Computed values

crystal  space group  system  functional  remark  result  observed
ordered Sn0.5Ge0.5Sb2Te4  -  isolated sheet  DFT (LDA)  -  conduction-band effective mass 0.10 m_e  -
ordered WS0.5Se1.5  #164  ordered P-3m1 structure with 5% unlike-atom pairs  rev-vdW-DF2  -  ΔE relative to the P3m1 configuration 1.268 meV per atom  -
CoGe4Ni3  #6  -  DFT (LDA)  doubtful: it includes the strain energy of another functional's geometry  ΔEf -0.4 eV per atom  -
GaSnZr6  #187  (0001)-plane biaxial strain: -3%  DFT-PBEsol  doubtful: the average over energy may be far from the value at the Fermi level itself, and can even change the other way  average DOS within approximately ±0.2 eV of the Fermi level 0.635 states/eV per atom  -
AsO4Ta  #52  -  DFT-PBE  -  ΔEf -2.1 eV per atom  -
ordered Ge1.5Si1.5N4  #174  -2% uniaxial strain parallel to [11-20]  HSE06@PBE  -  computed min. direct gap 4.836 eV  -
LaO8V2Y  #119  -  DFT-PBE  -  V/N 15 Å³ per atom  -
Al3Ir  #25  -  PET-OMAD-S (machine-learned potential)  -  ΔEf -0.5 eV per atom  -
B2 nickel monoaluminide  #221  -  CHGNet 0.3.0 (machine-learned potential)  -  V/N 12 Å³ per atom  volume 11.96 Å³/atom (diffraction)
wurtzite gallium(III) nitride  #186  P = 7.5 GPa  DFT-PBE  -  lowest optical-branch frequency at the BZ center (negative for an imaginary mode) 135.3 cm-1  -
Cr2NiO6Rb4  #12  -  PBE+U  -  unit cell dimension a 9.749 Å; length of lattice vector b 6.483 Å; c 8.160 Å; conventional unit cell angle β 92.20 deg  -
BiGeSbTe4  -  isolated sheet  DFT-HSE06  -  computed band gap 0.6 eV  -
potassium hexabromoselenate (K2SeBr6)  #225  +0.5% uniaxial strain parallel to [110]  DFT-r2SCAN  -  strain energy Es 0.040 meV per atom; axial stress under uniaxial loading (tensile positive) 0.096 GPa  -
ordered In0.8Al0.2P  #8  -  PET-OMAD-S (machine-learned potential)  -  lowest optical-branch frequency at the BZ center (negative for an imaginary mode) 60.52 cm-1  -
Ni4Si3Ge  Pm  -2.25% biaxial strain in the (010) plane  DFT-r2SCAN  -  V/N 12 Å³ per atom  -
K2TlIn  F-43m  -2.4% uniaxial strain along [110]  DFT-PBE  -  average DOS within approximately ±0.2 eV of the Fermi level 0.252 states/eV per atom; average Fermi velocity 5.336 10⁵ m/s; strain energy Es 1.090 meV per atom; axial stress under uniaxial loading (tensile positive) -0.401 GPa  -
Hf2N4NbZr  #65  -  DFT-PBEsol  -  average DOS within approximately ±0.2 eV of the Fermi level 0.362 states/eV per atom; Voigt–Reuss–Hill shear modulus 165.1 GPa; Hill Young's modulus EH 416.6 GPa; isotropic Poisson ratio (VRH) 0.262; polycrystalline P-wave velocity 6.817 km s⁻¹; speed of sound (shear waves, polycrystal) 3.873 km s⁻¹  -
manganese(II) telluride (MnTe)  #194  ε_biax = +1.5% in the (11-20) plane, all other strains zero  PBE+rVV10L  doubtful  average DOS within approximately ±0.2 eV of the Fermi level 0.294 states/eV per atom  -
ordered Hf0.5Ti0.5MoS4  #12  -  DFT-r2SCAN  -  ΔEf -1.1 eV per atom  -
Ag  Fm-3m  -  DFT-r2SCAN  -  V/N 17 Å³ per atom  volume 16.87 Å³/atom (diffraction)
As2Ga3P  #156  -  PBEsol+D3(BJ)  -  B0 77 GPa  -
CdMg2S6Zn3  #156  -  DFT-PBEsol  -  conduction-band effective mass 0.20 m_e  -
Cl2InSe2Y  -  isolated sheet, with the lattice vectors of YInTe2Cl2  GLLB-SC  -  conduction-band effective mass 0.60 m_e  -
KLaO6Ti2  #38  -  MACE-MPA-0 (machine-learned potential)  -  V/N 12 Å³ per atom  -